Computed values

Experimentally, Ba1 Ni1 O3 (P63mc) has a volume of 13.20 Å³/atom (diffraction). PBEsol predicts that Ba1 Ni1 O3 [P63mc, no. 186] has a mean atomic volume of 13 Å3/atom.

SevenNet-l3i5 (machine-learned potential) gives Al3 Ni1 Ta2 [P63/mmc, no. 194] a mean atomic volume of 15 Å3/atom.

PBEsol gives As1 Pt5 Zr1 [P4/mmm, no. 123] a mean atomic volume of 16 Å3/atom.

r2SCAN predicts that Ir7 Rh1 [Fm-3m, no. 225] has a mean atomic volume of 14 Å3/atom.

r2SCAN gives Sn4PbGeSi2 [Cm] (+1.5% biaxial strain in the (001) plane) a mean atomic volume of 30 Å3/atom.

PET-OMat-S (machine-learned potential) gives Au1 Ni2 Pd1 Sn8 [I4/mmm, no. 139] a mean atomic volume of 23 Å3/atom.

r2SCAN gives RbNa2TaSe4 [I-42m] (at 8 GPa) a mean atomic volume of 25 Å3/atom.

In the lab, Na1 S2 Y1 (R-3m) shows a volume of 22.49 Å³/atom (302 K, diffraction). PET-OMAD-S (machine-learned potential) predicts that Na1 S2 Y1 [P-3m1, no. 164] has a mean atomic volume of 23 Å3/atom.

r2SCAN predicts that Cu1 Sc1 Ti4 [P4/mmm, no. 123] has a mean atomic volume of 17 Å3/atom.

HSE06+D3(BJ) gives Cl4 S1 Sc4 Se3 [Fmm2, no. 42] ((001) plane strained biaxially by -1%) a mean atomic volume of 23 Å3/atom.

PBEsol predicts that Be1 Cd4 Te5 [I-4, no. 82] has a mean atomic volume of 31 Å3/atom.

r2SCAN predicts that C3 Ge1 Si1 Sn1 [Cm, no. 8] has a mean atomic volume of 13 Å3/atom.

PET-OMat-S (machine-learned potential) gives Cd5SeTe4 [R3m] (-3% biaxial strain in the (0001) plane) a mean atomic volume of 34 Å3/atom.

r2SCAN gives As1 Ba4 Cu2 P1 [P2/m, no. 10] a mean atomic volume of 38 Å3/atom.

In experiments on unstrained Se (P3221), the volume is 27.10 Å³/atom (diffraction). rev-vdW-DF2 predicts that trigonal Se (+2% [0001] uniaxial strain) has a mean atomic volume of 26 Å3/atom.

r²SCAN+SOC gives Ba6 Ca3 Mg1 Sr2 [Imm2, no. 44] a mean atomic volume of 53 Å3/atom.